Computed values

PBE predicts that Ti$_{3}$VO$_{8}$ [P$\bar{4}$m2] (uniaxial strain ε = +1.6% along [001]) has a lattice constant a of 3.770 Å, a lattice constant c of 9.785 Å, a density of 3.851 g/cm³, a mean distance to the nearest neighbour of 1.935 Å, a shortest distance from Ti to its first shell of neighbours of 1.938 Å and a longest distance from Ti to its first shell of neighbours of 2.038 Å.
PBEsol gives InTaAs2O [C2/m] (at 12 GPa) a lattice constant a of 7.585 Å, a lattice constant b of 9.812 Å, a lattice constant c of 6.201 Å, a density of 8.397 g/cm³, a mean distance to the nearest neighbour of 2.297 Å and a mean distance from the As site to its first shell of neighbours of 2.571 Å.
PBEsol gives In$_{4}$Al$_{2}$P$_{3}$As$_{3}$ [Pmm2] (biaxially strained by -3% in the (001) plane) a lattice constant a of 4.000 Å, a lattice constant b of 4.017 Å, a lattice constant c of 18.07 Å, a density of 4.751 g/cm³, a mean distance to the nearest neighbour of 2.474 Å and a shortest distance from P to its first shell of neighbours of 2.386 Å.
PBE gives PbGeSi14 [P-42m] (-0.8% uniaxial strain along [001]) a lattice constant a of 5.591 Å, a lattice constant c of 11.07 Å, a density of 3.231 g/cm³, a mean distance to the nearest neighbour of 2.396 Å, a shortest distance from Si to its first shell of neighbours of 2.371 Å and a longest distance from Si to its first shell of neighbours of 2.594 Å.
r2SCAN predicts that Sr$_{4}$ZrTi$_{3}$O$_{12}$ [Pmmm] (biaxially strained by -0.5% in the (010) plane) has a lattice constant a of 3.973 Å, a lattice constant b of 5.627 Å, a lattice constant c of 11.17 Å, a density of 5.170 g/cm³, a mean distance to the nearest neighbour of 2.108 Å and a shortest distance from Zr to its first shell of neighbours of 1.987 Å.
PBE+D3(BJ) gives Al$_{2}$SeS [P3m1] (biaxially strained by +1.6% in the (0001) plane) a lattice constant a of 3.695 Å, a lattice constant c of 15.84 Å, a density of 2.926 g/cm³, a mean distance to the nearest neighbour of 2.398 Å, a shortest distance from Se to its first shell of neighbours of 2.442 Å and a longest distance from Se to its first shell of neighbours of 2.443 Å.
PBEsol gives MnFeNi$_{2}$ [Pmmm] (biaxially strained by -1.2% in the (001) plane) a lattice constant a of 2.446 Å, a lattice constant b of 3.492 Å, a lattice constant c of 4.986 Å, a density of 8.896 g/cm³, a mean distance to the nearest neighbour of 2.446 Å and a shortest distance from Mn to its first shell of neighbours of 2.446 Å.
PBE predicts that In5PAs4 [I-4m2] (+1.5% biaxial strain in the (001) plane) has a lattice constant a of 4.414 Å, a lattice constant c of 30.14 Å, a density of 5.117 g/cm³, a mean distance to the nearest neighbour of 2.667 Å, a shortest distance from In to its first shell of neighbours of 2.625 Å and a longest distance from In to its first shell of neighbours of 2.686 Å.
PBEsol predicts that Fe$_{3}$PdN [Pm$\bar{3}$m] has a lattice constant a of 3.800 Å, a density of 8.717 g/cm³ and a mean distance to the nearest neighbour of 2.057 Å. In experiments on Fe3PdN (Pm-3m), a = 3.866 Å (perovskite-like, M on 1a corner site).
PBEsol gives SiPb [I$\bar{4}$m2] a lattice constant a of 5.503 Å, a lattice constant c of 3.095 Å, a density of 8.338 g/cm³, a mean distance to the nearest neighbour of 2.858 Å and a shortest distance from Pb to another atom of 2.858 Å.
PBEsol predicts that In$_{2}$PAs [P3m1] (uniaxial strain ε = -1% along [0001]) has a lattice constant a of 4.231 Å, a lattice constant c of 6.868 Å, a density of 5.233 g/cm³, a mean distance to the nearest neighbour of 2.565 Å, a shortest distance from In to its first shell of neighbours of 2.544 Å and a longest distance from In to its first shell of neighbours of 2.626 Å.
PBE predicts that Ti$_{4}$CoAl$_{7}$ [Imm2] has a lattice constant a of 3.885 Å, a lattice constant b of 3.916 Å, a lattice constant c of 24.25 Å, a density of 3.955 g/cm³ and a mean distance to the nearest neighbour of 2.715 Å.
PBE predicts that HfTa$_{2}$TiSi$_{4}$ [Pmm2] has a lattice constant a of 3.021 Å, a lattice constant b of 8.409 Å, a lattice constant c of 5.135 Å, a density of 8.916 g/cm³ and a mean distance to the nearest neighbour of 2.697 Å.
PBEsol gives O3-NaScO$_{2}$ a lattice constant a of 3.151 Å, a lattice constant c of 16.23 Å, a density of 3.570 g/cm³, a mean distance to the nearest neighbour of 2.201 Å, a shortest distance from O to its first shell of neighbours of 2.127 Å and a longest distance from O to its first shell of neighbours of 2.127 Å. In experiments on it, a = 3.166, c = 16.27 Å (diffraction).
PBEsol predicts that VNbO4 [P21] (+3% uniaxial strain along [100]) has a lattice constant a of 5.693 Å, a lattice constant b of 4.611 Å, a lattice constant c of 5.586 Å, a density of 5.288 g/cm³, a mean distance to the nearest neighbour of 1.984 Å and a shortest distance from Nb to its first shell of neighbours of 1.980 Å.
LDA predicts that Ba$_{3}$Sn$_{2}$ [P4$_{3}$2$_{1}$2] has a lattice constant a of 6.461 Å, a lattice constant c of 17.61 Å, a density of 5.866 g/cm³ and a mean distance to the nearest neighbour of 3.243 Å.
PBE gives Mn2Fe2Ni [Fmm2] a lattice constant a of 2.892 Å, a lattice constant b of 3.951 Å, a lattice constant c of 19.72 Å, a density of 8.262 g/cm³ and a mean distance to the nearest neighbour of 2.424 Å.
PBE+U gives Eu$_{3}$Pd$_{4}$As$_{4}$ [Pmmm] a lattice constant a of 4.294 Å, a lattice constant b of 4.384 Å and a lattice constant c of 12.73 Å.
r2SCAN predicts that cubic lanthanum oxide has a lattice constant a of 11.37 Å, a density of 5.896 g/cm³, a mean distance to the nearest neighbour of 2.418 Å and a shortest distance from La to another atom of 2.415 Å. In the lab, it shows a = 11.4 Å (C-type (cubic Mn2O3 type)) and a density of 5.898 g/cm³ (cubic).
PBE predicts that Ni3ZnO4 [Pm-3n] has a lattice constant a of 5.356 Å, a density of 6.604 g/cm³ and a mean distance to the nearest neighbour of 1.947 Å.
PBE gives Sr$_{3}$Ni$_{8}$Pb$_{3}$ [Pnnm] a lattice constant a of 10.54 Å, a lattice constant b of 12.62 Å and a lattice constant c of 4.196 Å.
r2SCAN predicts that SrHfO3 [P4/mbm] has a lattice constant a of 5.739 Å, a lattice constant c of 4.137 Å, a density of 7.657 g/cm³, a mean distance to the nearest neighbour of 2.181 Å, a shortest distance from Sr to its first shell of neighbours of 2.637 Å and a longest distance from Sr to its first shell of neighbours of 2.869 Å. Experiment gives SrHfO3 (perovskite) a density of 7.74 g/cm³ (from unit-cell volume).
PBE gives Al$_{7}$PAs$_{6}$ [Imm2] (biaxially strained by +0.5% in the (001) plane) a lattice constant a of 4.055 Å, a lattice constant b of 28.37 Å, a lattice constant c of 5.671 Å, a density of 3.407 g/cm³, a mean distance to the nearest neighbour of 2.460 Å and a shortest distance from As to its first shell of neighbours of 2.478 Å.
r2SCAN predicts that černýite (copper cadmium tin sulfide) (biaxially strained by +1.2% in the (001) plane) has a lattice constant a of 5.652 Å, a lattice constant c of 10.70 Å, a density of 4.725 g/cm³, a mean distance to the nearest neighbour of 2.365 Å, a shortest distance from Sn to its first shell of neighbours of 2.440 Å and a longest distance from Sn to its first shell of neighbours of 2.440 Å. Measurements on unstrained Cu2CdSnS4 (I-42m) find a = 5.59 Å. Measurements on unstrained Cu2CdSnS4 (tetragonal, I-42m) find a density of 4.77 g/cm³ (calculated from X-ray cell).
PBE+D3(BJ) predicts that nevskite (BiSe) [P-3m1] (-1.6% biaxial strain in the (0001) plane) has a lattice constant a of 4.150 Å, a lattice constant c of 23.06 Å, a density of 8.342 g/cm³, a mean distance to the nearest neighbour of 2.920 Å, a shortest distance from Se to its first shell of neighbours of 2.856 Å and a longest distance from Se to its first shell of neighbours of 3.074 Å. As measured, unstrained BiSe (P-3m1) has a = 5.99 Å (298 K) and a density of 7.98 g/cm³.
PBE gives Mo$_{5}$Ge$_{3}$ [I4/mcm] a lattice constant a of 9.887 Å, a lattice constant c of 4.991 Å, a density of 9.497 g/cm³ and a mean distance to the nearest neighbour of 2.570 Å. Experiment gives it a = 9.837, c = 4.973 Å (W5Si3 type).
PBE gives Ni$_{3}$Hg$_{2}$Ga [P4/mmm] a lattice constant a of 2.986 Å, a lattice constant c of 9.892 Å, a density of 12.18 g/cm³, a mean distance to the nearest neighbour of 2.620 Å, a shortest distance from Ga to its first shell of neighbours of 2.495 Å and a longest distance from Ga to its first shell of neighbours of 2.495 Å.
r2SCAN predicts that beta-tin nitride (P63/m before relaxation) has a lattice constant a of 8.857 Å, a lattice constant c of 3.439 Å, a density of 5.859 g/cm³, a mean distance to the nearest neighbour of 2.032 Å and a shortest distance from Sn to another atom of 2.028 Å. Experiment gives Sn3N4 (γ, spinel, Fd-3m) a density of 7.42 g/cm³.
PBE predicts that Eu$_{2}$STe [P4/mmm] (uniaxial strain ε = -2% along [001]) has a lattice constant a of 4.403 Å, a lattice constant c of 6.107 Å, a density of 6.502 g/cm³, a mean distance to the nearest neighbour of 3.053 Å, a shortest distance from Te to its first shell of neighbours of 3.053 Å and a longest distance from Te to its first shell of neighbours of 3.113 Å.
PBE gives NbO2 [C2/m] (+1.5% biaxial strain in the (001) plane) a lattice constant a of 13.46 Å, a lattice constant b of 3.944 Å, a lattice constant c of 6.811 Å, a density of 4.940 g/cm³, a mean distance to the nearest neighbour of 1.955 Å and a shortest distance from Nb to its first shell of neighbours of 1.788 Å. When unstrained NbO2 (I41/a) is measured, the density is 5.9 g/cm³ (X-ray).
r2SCAN predicts that CdZnTe$_{2}$ [P3m1] has a lattice constant a of 4.459 Å, a lattice constant c of 7.394 Å, a density of 5.647 g/cm³, a mean distance to the nearest neighbour of 2.701 Å, a shortest distance from Te to its first shell of neighbours of 2.652 Å and a longest distance from Te to its first shell of neighbours of 2.827 Å.
PBE predicts that Ti$_{3}$VSi$_{2}$Ge$_{2}$ [Pmmm] has a lattice constant a of 3.589 Å, a lattice constant b of 4.471 Å, a lattice constant c of 7.507 Å, a density of 5.458 g/cm³, a mean distance to the nearest neighbour of 2.585 Å and a shortest distance from Ti to its first shell of neighbours of 2.583 Å.